1. Cs$_{3}$Mn$_{3}$O$_{16}$V$_{4}$ in No. 2: r2SCAN+U calculated min. direct gap 1.06 eV
2. dititanium nitride in No. 162: the RPA on formation and cohesion (on r2SCAN's orbitals) (remark: from hcp Ti) RPA-calculated E$_{form}$ -1.25 eV/atom [observed: Ti2N (P42/mnm): formation enthalpy -397.4 kJ/mol (handbook value quoted as experimental)]